Crystal & Space group & Case & experiment & Functional & Remark & Result \\
\hline
InLi$_3$ & Fm$\bar{3}$m, #225 & - & - & r2SCAN & - & density of states N(E) averaged over approximately E$_F$ ± 0.2 eV 0.379 states/eV per atom; average v$_F$ 8.962 10⁵ m/s; G$_{Hill}$ 15.26 GPa; Hill Young's modulus E$_H$ 38.14 GPa; elastic constant C$_{11}$ 33.51 GPa; elastic constant C$_{12}$ 21.36 GPa \\
WC-type niobium mononitride & - & (11$\bar{2}$0) biaxial strain, ε = +0.75% & - & r2SCAN & - & density of states N(E) averaged over approximately E$_F$ ± 0.2 eV 0.072 states/eV per atom \\
rocksalt chromium mononitride & - & - & ordered moment 2.4 μB (for Cr, in the orthorhombic phase below the Néel point, by neutron diffraction) & PBE+D2 & not the ground state & density of states N(E) averaged over approximately E$_F$ ± 0.2 eV 1.212 states/eV per atom; average v$_F$ 2.172 10⁵ m/s; degree of spin polarisation around E$_F$ 70.12 %; maximum local spin moment 2.059 μB \\
BiO$_3$Ru & R3c, #161 & +1.5% strain along [0001], no Poisson relaxation & - & PBE & - & density of states N(E) averaged over approximately E$_F$ ± 0.2 eV 0.727 states/eV per atom; E$_{strain}$ 0.758 meV atom⁻¹; axial stress under uniaxial loading (tensile positive) 1.657 GPa \\
Al$_2$CoLa & Cmmm, #65 & (001) biaxial strain, ε = +1% & - & PBE & - & density of states N(E) averaged over approximately E$_F$ ± 0.2 eV 0.974 states/eV per atom; E$_{strain}$ 1.527 meV atom⁻¹; mean in-plane stress (negative in compression) 0.948 GPa \\
HfNbWC$_{3}$ & P3m1 & - & - & PBEsol & - & density of states N(E) averaged over approximately E$_F$ ± 0.2 eV 0.347 states/eV per atom \\
Co$_2$InScZr & Cmmm, #65 & pressure: 2.5 GPa & - & LDA & - & density of states N(E) averaged over approximately E$_F$ ± 0.2 eV 0.958 states/eV per atom \\
hexagonal tungsten carbide & P$\bar{6}$m2, #187 & pressure: 10 GPa & - & PBE & - & density of states N(E) averaged over approximately E$_F$ ± 0.2 eV 0.141 states/eV per atom \\
fcc scandium dihydride & - & - & - & revPBE & - & density of states N(E) averaged over approximately E$_F$ ± 0.2 eV 0.234 states/eV per atom; average v$_F$ 5.613 10⁵ m/s \\
antifluorite Be$_2$Si & - & (001) biaxial strain, ε = +0.5% & - & LDA & - & density of states N(E) averaged over approximately E$_F$ ± 0.2 eV 0.133 states/eV per atom; E$_{strain}$ 0.220 meV atom⁻¹; mean in-plane stress (negative in compression) 0.508 GPa \\
L10 GaMn & P4/mmm, #123 & (001) biaxial strain, ε = +0.5% & - & PBE & - & density of states N(E) averaged over approximately E$_F$ ± 0.2 eV 0.479 states/eV per atom; average v$_F$ 5.114 10⁵ m/s; degree of spin polarisation around E$_F$ -28.42 %; maximum local spin moment 2.530 μB; E$_{strain}$ 0.400 meV atom⁻¹; mean in-plane stress (negative in compression) 1.134 GPa \\
Hf$_2$NO & R$\bar{3}$m, #166 & - & - & WC & - & density of states N(E) averaged over approximately E$_F$ ± 0.2 eV 0.402 states/eV per atom; average v$_F$ 6.985 10⁵ m/s \\
PtNiCu2Al4 & Pmmm & - & - & LDA & - & density of states N(E) averaged over approximately E$_F$ ± 0.2 eV 0.239 states/eV per atom \\
BrNbSb & P3m1, #156 & (0001) biaxial strain, ε = +0.5% & - & AM05 & - & density of states N(E) averaged over approximately E$_F$ ± 0.2 eV 0.704 states/eV per atom; average v$_F$ 3.468 10⁵ m/s \\
RuPd2Ni3Si3 & Amm2 & +3% biaxial strain in the (001) plane, other dimensions held & - & r2SCAN & - & density of states N(E) averaged over approximately E$_F$ ± 0.2 eV 0.499 states/eV per atom \\
ordered Si$_{0.5}$Ge$_{0.5}$ & P6$_3$/mmc, #194 & - & - & GFN1-xTB (tight binding) & - & density of states N(E) averaged over approximately E$_F$ ± 0.2 eV 0.463 states/eV per atom; average v$_F$ 6.431 10⁵ m/s; total-energy difference E − E_I$\bar{4}$m2 -52.74 meV atom⁻¹ \\
Hg$_3$PbSeTe$_3$ & P4/mmm, #123 & pressure: 4.5 GPa & - & PBE & doubtful & density of states N(E) averaged over approximately E$_F$ ± 0.2 eV 0.380 states/eV per atom \\
iron(II) chloride (FeCl$_2$) & - & ultrathin sheet & - & PBE & - & density of states N(E) averaged over approximately E$_F$ ± 0.2 eV 0.822 states/eV per atom; degree of spin polarisation around E$_F$ -100 %; mean in-plane stiffness (2D Young's modulus) 35.21 N/m; maximum local spin moment 3.442 μB \\
B$_2$CSiZn & Pmn2$_1$, #31 & - & - & PBE & - & density of states N(E) averaged over approximately E$_F$ ± 0.2 eV 0.108 states/eV per atom \\
C$_2$TaTi & P$\bar{6}$m2, #187 & - & - & SCAN & - & density of states N(E) averaged over approximately E$_F$ ± 0.2 eV 0.285 states/eV per atom; average v$_F$ 6.153 10⁵ m/s \\
ordered Hf$_{0.5}$Zr$_{0.5}$C & P4/mmm, #123 & - & - & LDA & - & density of states N(E) averaged over approximately E$_F$ ± 0.2 eV 0.142 states/eV per atom \\
ZrTiN2 & R-3m & +2% biaxial strain in the (0001) plane, other dimensions held & - & LAK & - & density of states N(E) averaged over approximately E$_F$ ± 0.2 eV 0.389 states/eV per atom \\
Bi$_3$Ge & Cm, #8 & - & - & AM05 & - & density of states N(E) averaged over approximately E$_F$ ± 0.2 eV 0.538 states/eV per atom \\
CrB-type HfAl & Cmcm & - & - & PBE & - & density of states N(E) averaged over approximately E$_F$ ± 0.2 eV 0.557 states/eV per atom; average v$_F$ 4.946 10⁵ m/s \\